DFT results

According to HSE06, Mg4Al8Ti4SO23 (P1) has a unit-cell parameter a of 7.181 Å, a lattice parameter b of 7.333 Å and a c-axis lattice parameter of 7.343 Å.
According to HSE06, Ta substituting for Mo in wolframite-type NiMoO4 (P2/c) (1 in 4) (remark: doubtful) has a calculated widest gap in the density of states around EF of 1.402 eV and a total spin magnetic moment of the cell of 7 μB. Experiment gives undoped NiMoO4 (P2/c) a band gap of 1.7 eV (polycrystal, 295 K, optical reflectance edge).
At the mBEEF level, a (001)-oriented slab of hafnium chromium phosphide (HfCrP) (around 8 angstroms thick, outermost hafnium swapped out for niobium) (remark: doubtful) shows a workfunction of 4.13 eV.
According to TM, the Hf-Ta-Mo-Nb compound Hf4Ta3MoNb4 (I4mm, No. 107) (remark: doubtful: it includes the strain energy of another functional's geometry) has a ΔHf of 0.05 eV/atom.